| Crystal | Space group | Case | Method | Remark | Calculated E_gap [eV] | observed |
|---|---|---|---|---|---|---|
| Li2TlPO4 | I-42m | -1% uniaxial deformation along [100] | TASK | - | 5.32 | - |
| SrCaO4 | C2 | +3% biaxial strain in the (001) plane, other dimensions held | PBE0 | - | 5.71 | - |
| geikielite (magnesium titanium trioxide) | R-3 | - | HSE06 | - | 5.23 | band gap 3.7 eV (geikielite) |
| M'-yttrium orthotantalate | P2/c | -1.5% equibiaxial strain in (010), other strain components zero | DD-PBE0 | - | 6.24 | unstrained YTaO4 (P2/c): band gap 5.1 eV (powder, absorption edge and luminescence excitation) |
| Mn2CoGa | F-43m | +2.4% biaxial strain in the (001) plane | LDA | doubtful | 0.00 | unstrained Mn2CoGa (F-43m): band gap 0 eV (metallic, no gap) |
| KLiZnSe2 | I-4m2 | - | r2SCAN0 | - | 3.87 | - |
| HfWVN3 | Imm2 | - | r2SCAN | - | 0.00 | - |
| tetragonal zirconium(IV) oxide | - | - | DD-RSH-CAM+SOC | - | 6.81 | band gap 5.8 eV (tetragonal) |